Calculated properties

## B2 FeV
GGA-PBEsol results
volume: 11.4 Å³/atom
experimental value: volume 12.32 Å³/atom (diffraction)

## Zn6TaV3O16 (space group Cm)
GGA-PBEsol results
volume: 11.3 Å³/atom

## ZnCd3SeTe3 (space group Pmm2, orthorhombic)
GGA-PBEsol results
volume: 31.0 Å³/atom

## Ga2TeS (space group P63mc)
LDA results
volume: 24.7 Å³/atom

## Pt4GeSi (space group P4/mmm, tetragonal)
r²SCAN results
volume: 16.1 Å³/atom

## Ti4GeC2S (space group P-6m2, hexagonal)
rev-vdW-DF2 results
volume: 12.9 Å³/atom

## Ba2GaO3Cl (space group P4/nmm)
r²SCAN results
volume: 17.8 Å³/atom

## delafossite CuLaO2 (space group R-3m, rhombohedral)
SCAN0 results
volume: 17.8 Å³/atom
experimental value: volume 18.10 Å³/atom (diffraction)

## LiGeF3 (space group R3m, rhombohedral)
LDA results
volume: 12.2 Å³/atom

## SbPO5 (space group P4/nmm)
SevenNet-0 (machine-learned potential) results
volume: 11.9 Å³/atom
experimental value: SbPO5 (C2/c): volume 12.35 Å³/atom (diffraction)

## phi-AgIn2 (space group I4/mcm)
optB88-vdW results
volume: 23.3 Å³/atom
experimental value: volume 22.17 Å³/atom (diffraction)

## Ti-Zn-In compound TiZnIn2 (space group P4/mmm, tetragonal)
PET-OMat-S (machine-learned potential) results
volume: 19.1 Å³/atom

## α-As2Te3
SevenNet-0+D3(BJ) (machine-learned potential) results
volume: 27.4 Å³/atom
experimental value: volume 28.35 Å³/atom (300 K, diffraction)

## tin telluride SnTe (space group R-3m, rhombohedral)
SCAN+rVV10 results
volume: 33.3 Å³/atom
experimental value: SnTe (Fm-3m): volume 31.11 Å³/atom (diffraction)

## Pt-Ag-Cu compound PtAg2Cu4 (space group I4/mmm, tetragonal)
r²SCAN results
volume: 15.1 Å³/atom

## calcium lutetium oxide Ca3Lu4O9 (space group R32, rhombohedral)
r²SCAN results
volume: 14.4 Å³/atom

## SnZn2SiN4 (space group Pm, monoclinic)
r²SCAN results
volume: 12.1 Å³/atom

## calcium tin oxide CaSnO3 (space group R-3, rhombohedral), -2% isotropic strain within the (0001) plane
LDA results
volume: 12.8 Å³/atom
experimental value: unstrained CaSnO3 (R-3): volume 13.29 Å³/atom (diffraction)

## tantalum phosphide TaP (space group I41md, tetragonal), +1.6% isotropic strain within the (001) plane
r²SCAN results
volume: 16.0 Å³/atom

## Ge6SSe4Te (space group P3m1, trigonal)
GGA-PBEsol results
volume: 22.2 Å³/atom

## La-Ga-Al compound LaGa3Al4 (space group P4/mmm, tetragonal)
LDA results
volume: 19.3 Å³/atom

## Ba2CaB2Se4S2 (space group P-1)
SevenNet-l3i5+D3(BJ) (machine-learned potential) results
volume: 25.8 Å³/atom

## YBiO2I2 (space group P4mm), +3% biaxial strain in the (001) plane
LDA results
volume: 23.4 Å³/atom

## CuYOS (space group R-3m, rhombohedral)
r²SCAN results
volume: 15.4 Å³/atom

## Ga3In2P2As3 (space group Imm2, orthorhombic), +2% isotropic strain within the (001) plane
PET-MAD-S 1.6 (machine-learned potential) results
volume: 24.4 Å³/atom

## zinc bismuth iodide Zn3BiI3 (space group Pm, monoclinic)
PET-OMat-S (machine-learned potential) results
volume: 37.6 Å³/atom

## H2AsPZrO6 (space group P3m1, trigonal)
LDA results
volume: 12.4 Å³/atom

## Co-Al compound Co5Al (space group Amm2, orthorhombic)
GGA-PBEsol results
volume: 10.7 Å³/atom

## Si7C (space group P-4m2)
GFN1-xTB (tight binding) results
volume: 18.8 Å³/atom

## Ag2HgPbS2Te2 (space group Fmm2)
LDA results
volume: 28.1 Å³/atom

## PtCaAs2O8 (space group C2/m, monoclinic), +2% isotropic strain within the (001) plane
PBE0 results
volume: 13.4 Å³/atom

## AlGa3AsSb3 (space group Pmm2, orthorhombic)
r²SCAN results
volume: 27.3 Å³/atom